Calculated properties

With HISS, we obtain for Co5 Ge1 (Amm2) (remark: doubtful: the cell isn't fully relaxed) a net magnetic moment μ of 1.61 μ_B/atom.
Calculations on Co2 Lu1 (I4_1/amd) with HSE06 yield a net magnetic moment μ of 0.67 μ_B/atom.
With rSCAN, we obtain for Rh1 V1 (Pm-3m) a net magnetic moment μ of 0.98 μ_B/atom.
With LDA, we obtain for Co2 Ga3 Mn1 (P4/mmm) (biaxial ε∥ = -2.4%, (110) plane) a net magnetic moment μ of 0.39 μ_B/atom.
With LDA, we obtain for CoNi5 (P4/mmm) (+1.6% uniaxial strain along [110]) a net magnetic moment μ of 0.78 μ_B/atom.
With LAK, we obtain for Ba2 Cr1 Nb1 O6 (Fm-3m) (remark: not the ground state) a net magnetic moment μ of 0.30 μ_B/atom.
With AM05, we obtain for TiMnIr8 (P4/m) a net magnetic moment μ of 0.30 μ_B/atom.
Calculations on Al1 Ni5 (Cmmm) with LDA yield a net magnetic moment μ of 0.20 μ_B/atom.
With MVS, we obtain for Cd2MnI5Cl (Cm) (+3% uniaxial strain along [100], other dimensions held) a net magnetic moment μ of 0.56 μ_B/atom.
With PBEsol+SOC, we obtain for Ni3NCl2I (Pm) a net magnetic moment μ of 0.05 μ_B/atom.
Calculations on Al2 Co2 Ge1 Si1 (Imma) with LDA yield a net magnetic moment μ of 0.00 μ_B/atom.
Calculations on Ti2CoGa3 (P4/mmm) with r²SCAN+rVV10 yield a net magnetic moment μ of 0.12 μ_B/atom.
Calculations on Mn4 Sc1 Ti1 (F-43m) (biaxial ε∥ = -1%, (111) plane) with mBEEF (remark: doubtful) yield a net magnetic moment μ of 0.53 μ_B/atom.
With PBEsol+SOC, we obtain for Ti2CuPd5 (I4/mmm) (-3.6% biaxial strain in the (001) plane) a net magnetic moment μ of 0.14 μ_B/atom.
Calculations on Co3 Nb1 S4 (P-43m) with LDA (remark: not the ground state) yield a net magnetic moment μ of 0.69 μ_B/atom.
With LAK, we obtain for tetrataenite (NiFe) ((110) in-plane biaxial strain of +1.5%, no out-of-plane cell relaxation) a net magnetic moment μ of 1.84 μ_B/atom. Measurements on unstrained Fe0.5Ni0.5 (alloy, Fm-3m) find a saturation moment per atom of 1.65 μB (magnetisation).
Calculations on Fe1 O4 Ta1 (I-4m2) (biaxial ε∥ = -1.2%, (001) plane) with r²SCAN0 yield a net magnetic moment μ of 0.00 μ_B/atom.
Calculations on Ni1 Pd2 Sn1 (Fm-3m) (at the lattice parameters of Pd2AgSn) with v2-sregTM yield a net magnetic moment μ of 0.00 μ_B/atom.
Calculations on C2 N2 Ni1 S1 Se1 (Cm) (under uniaxial strain of +3% in the [010] direction, other dimensions fixed) with LDA yield a net magnetic moment μ of 0.29 μ_B/atom.
Calculations on Mn1 Ru2 Ta1 (P4/mmm) with PBEsol+SOC yield a net magnetic moment μ of 0.95 μ_B/atom.
Calculations on Li1 Mn1 Na1 Sc1 Se4 (P2/m) with r²SCAN+rVV10 yield a net magnetic moment μ of 0.50 μ_B/atom.
Calculations on L12 CrPd3 (Pm-3m) with mBEEF (remark: not the ground state) yield a net magnetic moment μ of 0.80 μ_B/atom.
Calculations on Co4 Fe3 Ge1 (P4/mmm) (at 4 GPa) with LDA yield a net magnetic moment μ of 1.76 μ_B/atom.
With r2SCAN, we obtain for CoP2O6 (P-31m) (on the lattice of CoAs2O6) a net magnetic moment μ of 0.33 μ_B/atom.
With r2SCAN, we obtain for Gd2 O7 Si2 (C2/m) (at 20 GPa) a net magnetic moment μ of 1.27 μ_B/atom.
Calculations on quaternary Heusler MnCoNiSn (F-43m) (-0.5% biaxial strain in the (001) plane) with HISS yield a net magnetic moment μ of 1.53 μ_B/atom. Experiment gives unstrained MnCoNiSn (F-43m) a saturation moment per atom of 1.2 μB (5 K, magnetisation isotherm to 50 kOe).
Calculations on Fe2 Ge1 Si1 Y1 (I4mm) ((001) in-plane biaxial strain of +1.5%, no out-of-plane cell relaxation) with HSE06 (remark: doubtful: the cells may be in different spin or electronic states, so their differences needn't come from the stated change) yield a net magnetic moment μ of 1.06 μ_B/atom.
Calculations on F6 Mo1 Sr1 (P312) ((11-20) in-plane biaxial strain of +1.6%, no out-of-plane cell relaxation) with r2SCAN yield a net magnetic moment μ of 0.25 μ_B/atom.
Calculations on tau-MnAl (P4/mmm) (-0.8% biaxial strain in the (110) plane) with HSE03 yield a net magnetic moment μ of 1.83 μ_B/atom.
With MS2, we obtain for Se1 Te1 V1 (P3m1) a net magnetic moment μ of 0.45 μ_B/atom.
Calculations on Co1 Hf1 Mo1 Zr1 (P4mm) (at the lattice parameters of HfZrMoRh) with SCAN yield a net magnetic moment μ of 0.10 μ_B/atom.
Calculations on Pd2 Pt1 V1 (P4/mmm) ((100) in-plane biaxial strain of -2.4%, no out-of-plane cell relaxation) with r²SCAN+SOC yield a net magnetic moment μ of 0.33 μ_B/atom.